DFT results

| crystal | space group | case | theory | remark | result | measured |
|---|---|---|---|---|---|---|
| Mg3WO6 | No. 14 | (11-3) facet | r²SCAN | - | surface energy σ 1.2 J m-2 | - |
| AuBi | Pmma | - | r2SCAN+rVV10 | - | formation energy from the elements 0.0 eV/atom | - |
| Ru11TcO48 | No. 1 | - | HSE | - | calculated Eg 2.4 eV | - |
| TiS3 | No. 11 | - | r²SCAN | - | vertical energy gap from the conduction band edge to the next band up 0.57 eV; minimum splitting between the top two valence bands near the VBM 0.01 eV; mh* along the lightest direction 0.41 mₑ; maximum eigenvalue of the hole effective-mass tensor 17.26 mₑ; depth of the highest opposite-spin valence state below the valence band maximum 0.00 eV; splitting between the top two valence bands at the VBM 0.11 eV | hole mass 0.95 m_e (along b, nano-ARPES) |
| Co4Al3Ge | No. 47 | - | r²SCAN | - | formation energy from the elements -0.4 eV/atom | - |
| pyrochlore Nd2Hf2O7 | - | (111) facet | r²SCAN | - | surface energy σ 1.2 J m-2 | - |
| SrAu2S2 | No. 141 | - | r²SCAN | with most of the surface rearranged | Wulff shape elongation 1; equilibrium morphology flatness 1.31; percentage area of the main crystallographic form in the equilibrium habit 58 %; mean specific surface energy of the Wulff polyhedron 0.48 J m-2; E_form (5 nm NP) -0.954 eV/atom; equilibrium morphology sphericity 0.90 | - |
| K16Na16ZrO3(TeO3)15 | No. 143 | - | r²SCAN | - | formation energy from the elements -1.6 eV/atom | - |
| PrZrN2 | No. 166 | - | r²SCAN | 4f moments left out | net spin moment 0.0 μB per atom | - |
| MnPt2Se6 | C2/m | - | r2SCAN+rVV10 | - | shear modulus 25 GPa; Young's modulus 62 GPa | - |
| Be8PbSi8Sb15 | No. 5 | - | GGA-PBEsol | - | average volume per atom 24 A^3/atom | - |
| langasite-type Sr3Al3TaSi2O14 | - | - | HSE | - | calculated Eg 6.4 eV | - |
| AgAl3As2Te2 | No. 115 | - | HSE | - | calculated lowest direct bandgap 1.63 eV | - |
| WMoO6 | Amm2 | Sn on Mo's site | r2SCAN, against HSE06's band edges | - | donor depth below Ec 1.38 eV; acceptor ionization energy ΔEA from the valence band edge 1.35 eV; ionization energy of the deepest defect level, measured from the nearer band edge 1.35 eV | - |
| Bi2MgSnO6 | R3 | - | r²SCAN | - | density 8.17 g cm⁻³; energy relative to competing phases 31 meV per atom; atomisation energy per atom 4.44 eV/atom | - |
| Bi2SnTe4 | No. 166 | - | HSE | - | calculated lowest direct bandgap 0.96 eV | - |